DFT results

r²SCAN predicts that V₁₀Ru (C2/m, no. 12) (-1% (001) biaxial strain) has a lattice constant a of 12.10 angstrom, a lattice constant b of 4.197 angstrom, a length of lattice vector c of 6.510 angstrom, a density of 7.026 g/cm3, an average nearest-neighbor distance ⟨d_NN⟩ of 2.514 angstrom and a minimum first-shell distance around V of 2.468 angstrom.
HSE predicts that Zn4Sn3SiP8 (C2) has a lattice constant a of 7.914 angstrom, a lattice constant b of 11.12 angstrom, a length of lattice vector c of 7.919 angstrom, a density of 4.257 g/cm3, an average nearest-neighbor distance ⟨d_NN⟩ of 2.364 angstrom and a β (conventional cell) of 90.00 deg.
HSE gives gamma-TaNO (-0.8% (100) biaxial strain) a lattice constant a of 13.11 angstrom, a lattice constant b of 3.823 angstrom, a length of lattice vector c of 6.653 angstrom, a density of 8.790 g/cm3, an average nearest-neighbor distance ⟨d_NN⟩ of 1.936 angstrom and a minimum first-shell distance around O of 1.899 angstrom. When TaNO (C2/m) is measured, a = 12.931, b = 3.874, c = 6.698 Å (powder X-ray diffraction, on the paper's own axes).
r²SCAN gives In2Se3 (R-3m) (at 2 GPa) a lattice constant a of 4.009 angstrom, a length of lattice vector c of 25.86 angstrom, a density of 6.458 g/cm3, an average nearest-neighbor distance ⟨d_NN⟩ of 2.787 angstrom and a mean In-site bond distance (CN = 3) of 2.753 angstrom. In the lab, In2Se3 (P63/mmc) at ambient pressure shows a density of 5.67 g/cm³. In the lab, In2Se3 (β, rhombohedral layered, R-3m) at ambient pressure shows a = 4.05 Å.
r²SCAN gives Sc₂Ti₂Ni₇Pd₅ (I-42m, no. 121) (+1.5% (001) biaxial strain) a lattice constant a of 5.395 angstrom, a length of lattice vector c of 14.88 angstrom, a density of 8.652 g/cm3, an average nearest-neighbor distance ⟨d_NN⟩ of 2.626 angstrom, a minimum first-shell distance around Ni of 2.602 angstrom and a distance from nickel to the furthest atom in its first coordination sphere of 2.743 angstrom.
GGA-PBEsol gives LiHTe (Pmc2₁, no. 26) a lattice constant a of 6.777 angstrom, a lattice constant b of 4.444 angstrom, a length of lattice vector c of 8.883 angstrom, a density of 3.365 g/cm3, an average nearest-neighbor distance ⟨d_NN⟩ of 2.055 angstrom and a minimum first-shell distance around Li of 2.795 angstrom.
HSE predicts that Mg₂SnSiN₄ (I-42m, no. 121) has a lattice constant a of 4.498 angstrom, a length of lattice vector c of 9.479 angstrom, a density of 4.354 g/cm3 and an average nearest-neighbor distance ⟨d_NN⟩ of 1.877 angstrom.
GGA-PBEsol gives URuGa (P-62m, no. 189) a lattice constant a of 6.685 angstrom, a length of lattice vector c of 4.063 angstrom, a density of 12.95 g/cm3, an average nearest-neighbor distance ⟨d_NN⟩ of 2.669 angstrom, a minimum first-shell distance around Ga of 2.574 angstrom and a distance from gallium to the furthest atom in its first coordination sphere of 3.190 angstrom. Measurements on it find a = 7.076 Å (Fe2P type).